Calculated properties

HSE06@PBE predicts that bismoclite (BiOCl) has a calculated lowest direct band-gap energy E_dir of 4.194 eV. In experiments on it, the smallest direct gap is 3.5 eV (298 K, optical absorption).

PW91 gives Sn4SSe3 (space group Pmm2) a calculated lowest direct band-gap energy E_dir of 0.364 eV. Experiment gives Sn4SSe3 (alloy, Pnma) a band gap of 0.99 eV (77 K).

HSE06 hybrid DFT gives Ti2LuRbO6 (space group Amm2) a calculated lowest direct band-gap energy E_dir of 4.528 eV.

HSE06@PBE gives ZrO2 (space group Pbcn) a calculated lowest direct band-gap energy E_dir of 6.289 eV. In the lab, ZrO2 (monoclinic, P21/c) shows a smallest direct gap of 5.3 eV (electron energy loss spectroscopy).

SCAN predicts that NbTaSrLi2O7 (space group Cmmm) has a calculated lowest direct band-gap energy E_dir of 2.281 eV.

HSE06@PBE gives TaBiPb2O6 (space group Fm-3m) a calculated lowest direct band-gap energy E_dir of 2.006 eV.

GW (G₀W₀@PBEsol) predicts that LaYGa2O6 (space group P4/mmm) has a calculated lowest direct band-gap energy E_dir of 4.547 eV.

PBEsol+D3 predicts that Ag2KPS4 (space group I-42m) (at 6 GPa) has a calculated lowest direct band-gap energy E_dir of 0.832 eV.

HSE06 hybrid DFT predicts that BaBrI (space group F-43m) (at 8 GPa) has a calculated lowest direct band-gap energy E_dir of 5.044 eV. As measured, BaBrI (Pnma) at ambient pressure has a band gap of 5.58 eV (measured exciton peak).

HSEsol gives SnSiO4 (space group Cmmm) (-1.2% biaxial strain in the (010) plane) a calculated lowest direct band-gap energy E_dir of 4.296 eV.

HSE06@PBE predicts that ZnCdLi2P2 (space group R3m) (-4.5% uniaxial strain along [1-100], other dimensions held) has a calculated lowest direct band-gap energy E_dir of 1.651 eV.

DFT (PBEsol) predicts that laurite (RuS2) (on the lattice of NiS2) has a calculated lowest direct band-gap energy E_dir of 0.761 eV. Measurements on unstrained RuS2 (Pa-3) find a smallest direct gap of 1.85 eV.

DFT-LDA predicts that Al2In3ScN6 (space group P3m1) (+4.5% uniaxial strain along [0001], other dimensions held) has a calculated lowest direct band-gap energy E_dir of 0.543 eV.

PBEsol+D3(BJ) predicts that β-InSe has a calculated lowest direct band-gap energy E_dir of 0.375 eV. Experimentally, it has a band gap of 1.34 eV (single crystal, 17 K, optical absorption edge).

PBE0@PBE predicts that Hf2La2O7 pyrochlore has a calculated lowest direct band-gap energy E_dir of 6.873 eV.

AM05 predicts that Li6SiWO8 (space group Pm) has a calculated lowest direct band-gap energy E_dir of 3.331 eV.

r²SCAN0 gives beta-Si3N4 (space group P63/m) a calculated lowest direct band-gap energy E_dir of 7.153 eV. Experimentally, Si3N4 (γ, spinel, Fd-3m) has a band gap of 5.05 eV (direct).

HSE06 hybrid DFT predicts that a sheet of BiSbSeTe2 has a calculated lowest direct band-gap energy E_dir of 1.434 eV.

GW (G₀W₀@PBE) predicts that Ga2TeSe (space group R3m) (at 2 GPa) has a calculated lowest direct band-gap energy E_dir of 0.918 eV. In the lab, GaTe0.5Se0.5 (alloy, monoclinic, C2/m) shows a band gap of 1.8 eV (nanostructure, photoluminescence).

GW (G₀W₀@PBE) predicts that InAlN2 (space group P-4m2) has a calculated lowest direct band-gap energy E_dir of 1.868 eV. As measured, Al0.5In0.5N (alloy, wurtzite, P63mc) has an optical gap of 2.56 eV (film, sputtered on sapphire, degenerate n-type 10^20-10^21 cm-3, Burstein-Moss shifted).

r²SCAN0 gives AlGa2InO6 (space group R3) a calculated lowest direct band-gap energy E_dir of 5.656 eV.

PBEsol+D3 predicts that wurtzite GaAs (-1% biaxial strain in the (10-10) plane) has a calculated lowest direct band-gap energy E_dir of 0.582 eV. In the lab, unstrained GaAs (F-43m) shows a band gap of 1.42 eV (298 K, direct).

PW91 gives Ti2SrSnO6 (space group P4mm) a calculated lowest direct band-gap energy E_dir of 2.153 eV.

HSE06@PBE gives ZnCd2Te3 (space group P3m1) a calculated lowest direct band-gap energy E_dir of 1.277 eV.